Au2GeSe3 [Cc] by r2SCAN => volume 25.8 Å³ per atom
Na5HF4 [C2/m] by r2SCAN => volume 12.2 Å³ per atom
TiZr15 [Pm-3m] by PET-OMat-S (machine-learned potential) => volume 22.5 Å³ per atom
Rh5Cu3 [Cmmm] by PBEsol => volume 12.9 Å³ per atom
Sb4TeSe3I4 [P3m1] by r2SCAN+D3(BJ) => volume 33.9 Å³ per atom
FeIr4 [C2/m], (001) in-plane biaxial strain of -3% by PBEsol => volume 13.0 Å³ per atom
Ti2Cu6B [Fm-3m] by BEEF-vdW => volume 12.8 Å³ per atom
InAl4As4Sb [I-4m2], (001) in-plane biaxial strain of +1.6% by MACE-MPA-0 (machine-learned potential) => volume 26.0 Å³ per atom
perovskite potassium trifluoromagnesate [Pm-3m] by SevenNet-l3i5 (machine-learned potential) => volume 13.3 Å³ per atom [measured: volume = 12.67 Å³/atom (diffraction)]
Bi2ScS4Cl [C2/m], at 1.5 GPa by PET-MAD-S 1.6 (machine-learned potential) => volume 22.6 Å³ per atom
WMn2Ge [P4/mmm], (001) in-plane biaxial strain of +0.75% by r2SCAN => volume 12.7 Å³ per atom
beryllium peroxide (BeO2) [Pa-3] by r2SCAN+D4 => volume 6.5 Å³ per atom
Ba2Ni3P3 [Immm] by PBEsol => volume 19.7 Å³ per atom
Zr3AlC [Pm-3m], (001) in-plane biaxial strain of +0.5% by PET-OMat-S (machine-learned potential) => volume 18.6 Å³ per atom
Hf3S5Se [Cm] by HSE06+D3 => volume 23.3 Å³ per atom
2H-tungsten(IV) telluride, at 2 GPa by LDA => volume 23.0 Å³ per atom
Hf4Fe3Pt [Pmmm] by PBEsol => volume 15.7 Å³ per atom
In2AlN3 [P3m1], +1.5% uniaxial strain along [0001] by PBEsol => volume 13.8 Å³ per atom
ordered WGe0.5Sn1.5 [Cm] by r2SCAN => volume 18.4 Å³ per atom
BaSrAg2BiSb [Imm2] by r2SCAN => volume 31.1 Å³ per atom
V5Ge3 [P63/mcm], -2% uniaxial strain along [1-100] by PET-OMat-S (machine-learned potential) => volume 14.0 Å³ per atom [measured: unstrained V5Ge3 (P63/mcm): volume = 14.23 Å³/atom (diffraction)]
Li2CdSi [F-43m] by PBEsol => volume 15.6 Å³ per atom
AgSb2Cl12 [P-1] by rVV10 => volume 26.0 Å³ per atom
MgZrPd2 [P63/mmc] by TM => volume 17.7 Å³ per atom
ZrNAt [Pmmn] by vdW-DF2 => volume 27.8 Å³ per atom
RbSrSb [P63/mmc] by PBEsol+D3 => volume 34.7 Å³ per atom
Co2TiSi2 [I4/mmm] by r2SCAN => volume 12.6 Å³ per atom
Hf2CrIr [P4/mmm] by SevenNet-0 (machine-learned potential) => volume 17.0 Å³ per atom
Al3GaBP5 [Cm], -2% uniaxial strain along [001] by HSE06 => volume 18.3 Å³ per atom
Co8Ni [I4/mmm] by HSE12s (remark: doubtful: it relaxed to a cell whose proportions differ from the given one's by over 8%) => volume 12.4 Å³ per atom
Al4Sb3Se [Cmmm] by PBEsol => volume 22.3 Å³ per atom
Mn3Ir [Pm-3m] by r2SCAN => volume 15.1 Å³ per atom